| Crystal | Space group | Case | Method | Remark | Result | lab value |
|---|---|---|---|---|---|---|
| orthorhombic C2Ta2Ti | Immm, No. 71 | - | r2SCAN | - | electron-phonon coupling constant λ 0.459; electrons' mean free path at 300 K 5.455 nm | - |
| rock-salt zirconium(III) nitride | Fm-3m, No. 225 | +0.8% isotropic strain within the (110) plane | PBEsol | - | electron-phonon coupling constant λ 0.705; electrons' mean free path at 300 K 5.825 nm | unstrained ZrN (Fm-3m): electron–phonon coupling constant = 0.6266 (by McMillan's formula) |
| tetragonal RhRu2Ta | I-4m2, No. 119 | - | r2SCAN | doubtful | electron-phonon coupling constant λ 0.642 | - |
| orthorhombic Al2NiSc | Cmcm, No. 63 | - | PBEsol | - | electron-phonon coupling constant λ 0.250; electrons' mean free path at 300 K 9.234 nm | - |